Calculated properties

crystal, symmetry, case, functional, remark, result, lab value
MoSSe, -, isolated sheet, PET-OMAD-S (machine-learned potential), -, lowest zone-centre optic mode frequency (negative when imaginary) 201.5 cm^-1, -
YSc4N5, C2/m, -, MACE-MPA-0 (machine-learned potential), -, lowest zone-centre optic mode frequency (negative when imaginary) 166.9 cm^-1, -
wurtzite boron nitride, -, +1.12% shear strain between [1-100] and [11-20], non-SCC DFTB (tight binding), -, lowest zone-centre optic mode frequency (negative when imaginary) 461.5 cm^-1, -
iron disilicide, P4/mmm, -, MACE-MPA-0 (machine-learned potential), -, lowest zone-centre optic mode frequency (negative when imaginary) 228.8 cm^-1, -
SiC, P63/mmc, -, GFN1-xTB (tight binding), -, lowest zone-centre optic mode frequency (negative when imaginary) 43.34 cm^-1, -
fluorite-type strontium chloride, -, -, PBE, -, "lowest zone-centre optic mode frequency (negative when imaginary) 125.8 cm^-1; mean clamped-ion dielectric constant 2.881; n_avg (long-wavelength limit, mean over directions) 1.697; optical birefringence (extraordinary minus ordinary) 0.000", "electronic permittivity 2.86 (single crystal, 300 K, from classical oscillator fit to measured reflectivity, far-infrared reflectivity), refractive index 1.65 (at 589 nm)"
RuIr3O8, R-3, -, MACE-MPA-0 (machine-learned potential), -, lowest zone-centre optic mode frequency (negative when imaginary) 152.0 cm^-1, -
SnF2, P41212, +1.6% uniaxial strain along [100], PET-OMat-S (machine-learned potential), -, lowest zone-centre optic mode frequency (negative when imaginary) 35.76 cm^-1, -
WZ aluminum arsenide, -, +3% biaxial strain in the (0001) plane, GFN1-xTB (tight binding), -, lowest zone-centre optic mode frequency (negative when imaginary) 44.68 cm^-1, -
LiBiV4O12, P-1, -, CHGNet 0.3.0+D3(BJ) (machine-learned potential), -, lowest zone-centre optic mode frequency (negative when imaginary) -57.66 cm^-1, -
LiBaAs, P-6m2, -, RPBE, -, lowest zone-centre optic mode frequency (negative when imaginary) 68.39 cm^-1, -
Ca3GeSe4, Pmmm, -, MACE-MPA-0 (machine-learned potential), -, lowest zone-centre optic mode frequency (negative when imaginary) -113.4 cm^-1, -
MoCoAl4, R-3m, -, PET-OMat-S (machine-learned potential), doubtful: it relaxed to a cell whose proportions differ from the given one's by over 8%, lowest zone-centre optic mode frequency (negative when imaginary) 164.2 cm^-1, -
BeS2, Cccm, +1.5% biaxial strain in the (001) plane, PBEsol, -, lowest zone-centre optic mode frequency (negative when imaginary) 124.8 cm^-1, -
ordered Ga0.5Al0.5As, Pmc2_1, -, LDA, -, lowest zone-centre optic mode frequency (negative when imaginary) 55.40 cm^-1, -
Mg6SnP, Amm2, -, PET-OMat-S (machine-learned potential), -, lowest zone-centre optic mode frequency (negative when imaginary) -71.67 cm^-1, -
CuAu-ordered Ga0.5Al0.5N, -, -0.5% biaxial strain in the (110) plane, PBE, -, lowest zone-centre optic mode frequency (negative when imaginary) 250.6 cm^-1; mean clamped-ion dielectric constant 5.210, "Ga0.5Al0.5N (alloy, P63mc): electronic permittivity 4.4 (film, in the basal plane, infrared ellipsometry)"
ordered Ge0.75Si0.25, C2/m, +1% uniaxial strain along [001], LDA, -, lowest zone-centre optic mode frequency (negative when imaginary) 61.40 cm^-1, -
Zr5Al2C3, R-3m, -, PET-OMAD-S (machine-learned potential), -, lowest zone-centre optic mode frequency (negative when imaginary) 57.45 cm^-1, -
RbAuTe2, P63/mmc, on the lattice of RbYTe2, PBEsol, -, lowest zone-centre optic mode frequency (negative when imaginary) -49.37 cm^-1, -
Li4YNbO6, C2, -, SevenNet-l3i5 (machine-learned potential), -, lowest zone-centre optic mode frequency (negative when imaginary) 40.74 cm^-1, -
NbMoCN, P3m1, -, SevenNet-l3i5 (machine-learned potential), -, lowest zone-centre optic mode frequency (negative when imaginary) 47.14 cm^-1, -
ordered AlP0.25As0.25Sb0.5, Cm, -, MACE-MPA-0+D3(BJ) (machine-learned potential), -, lowest zone-centre optic mode frequency (negative when imaginary) 64.88 cm^-1, -
ordered InP0.5As0.5, P-4m2, -, revPBE+D3(BJ), -, lowest zone-centre optic mode frequency (negative when imaginary) 49.81 cm^-1, -